Computed values

[HSE06] Ga3Co6Fe (P2_1/m), -3% uniaxial strain parallel to [100]: net magnetic moment μ = 1.18 μB/atom
[HSE06] NbCr3Ag2S8 (R-3m), parallel (FM) spin order: net magnetic moment μ = 0.64 μB/atom
[PBEsol] Al2Fe5 (R-3m): net magnetic moment μ = 1.43 μB/atom
[PBEsol] CrMnCo4Al2 (P4/mmm): net magnetic moment μ = 0.88 μB/atom
[HSE06] C4H12Cl2CoN20 (P4nc), at 16 GPa: net magnetic moment μ = 0.03 μB/atom
[HSE12s] RuCoCuAl (P4mm) (remark: doubtful: the run may have ended in a false, metastable or unconverged electronic or spin state): net magnetic moment μ = 0.68 μB/atom
[TPSSh] In2MoNaF6 (I4/mmm): net magnetic moment μ = 0.30 μB/atom
[vdW-DF-C09] Cr2Zr2CN3 (Imm2), ↑↓↑↓ spin stacking of (001) planes: net magnetic moment μ = 0.00 μB/atom
[PBEsol] VF3 (vanadium(III) fluoride), two-dimensional crystal: net magnetic moment μ = 0.50 μB/atom
[MGGAC] Rh2FeGe (I4/mmm), uud state: net magnetic moment μ = 0.34 μB/atom; vs lab value: Rh2FeGe (L21 type, tetragonally distorted, I4/mmm): saturation moment per atom 0.547 μB (77 K, in 3 kOe field, may be unsaturated)
[PBEsol+U] AuEuTeF (P4/nmm): net magnetic moment μ = 1.75 μB/atom
[rev-vdW-DF2] Al6CoRu4Fe (Amm2) (remark: not the ground state): net magnetic moment μ = 0.17 μB/atom
[LDA] CoUP2 (P4/nmm), +3% uniaxial strain parallel to [001]: net magnetic moment μ = 0.31 μB/atom
[HSE06] SrMnSb2 (P4/nmm), -0.75% biaxial strain in the (001) plane: net magnetic moment μ = 0.00 μB/atom
[LDA] Ir2FeCd (Fm-3m): net magnetic moment μ = 1.05 μB/atom
[r2SCAN] NiCoFe14 (I4/mmm), ε_biax = +2% in the (001) plane: net magnetic moment μ = 2.46 μB/atom
[WC] PtNi (Pmmn): net magnetic moment μ = 0.50 μB/atom; vs lab value: Ni0.5Pt0.5 (alloy, Fm-3m): saturation moment per atom 0.22 μB (average moment per atom)
[HSE06] SbNiF6 (R-3), at 6 GPa: net magnetic moment μ = 0.13 μB/atom
[TASK] CrAg2O2 (P-3m1), parallel (FM) spin order: net magnetic moment μ = 0.54 μB/atom
[PBEsol] Al3PtTi2 (P6_3/mmc), ε_biax = +3% in the (0001) plane (remark: doubtful): net magnetic moment μ = 0.20 μB/atom
[MN15-L] CsCl-type cobalt monosilicide, ↑↓↑↓ spin stacking of (110) planes: net magnetic moment μ = 0.00 μB/atom
[optB88-vdW] CoBa2B2O6 (R-3m), biaxially strained by +3.6% in the (0001) plane, cell otherwise fixed: net magnetic moment μ = 0.27 μB/atom
[HSE06] Hf2TaV3C4 (P-3m1): net magnetic moment μ = 0.30 μB/atom
[PBEsol+SOC] Mn5Cu (Cmmm): net magnetic moment μ = 0.00 μB/atom